Calculated properties

At the PBE level, Mg<sub>3</sub>Y<sub>2</sub>As<sub>4</sub> in P-43m (biaxially strained by -0.75% in the (001) plane) shows a wavenumber of the lowest-lying optical phonon at the Brillouin zone centre (negative if imaginary) of 68.90 cm^-1, an orientationally averaged electronic relative permittivity ε<sub>r</sub>,∞ of 8.171 and a mean long-wavelength refractive index of 2.858.
According to PBE, a freestanding sheet of ordered Mo<sub>0.5</sub>W<sub>0.5</sub>S<sub>2</sub> has a lattice constant a of 3.185 angstrom, a cell length b of 5.518 angstrom, an avg. NN distance r<sub>NN</sub> of 2.414 angstrom, a z<sub>max</sub> − z<sub>min</sub> of the atomic positions of 3.135 angstrom, a shortest S nearest-neighbour distance of 2.411 angstrom and a longest center-to-vertex distance in the S coordination polyhedron of 2.422 angstrom.
At the PBE0@PBE level, RbNaLi2O2 in Pmn21 (+2.4% uniaxial strain along [001], other dimensions held) shows a calculated bandgap energy of 3.8 eV.
According to PBE, YTaO4 in I-4m2 has a formation energy of -3.2 eV per atom. In experiments on YTaO4 (M' monoclinic, P2/c), the formation enthalpy is -2067 kJ/mol (powder, 298 K, oxide melt solution calorimetry with literature oxide enthalpies).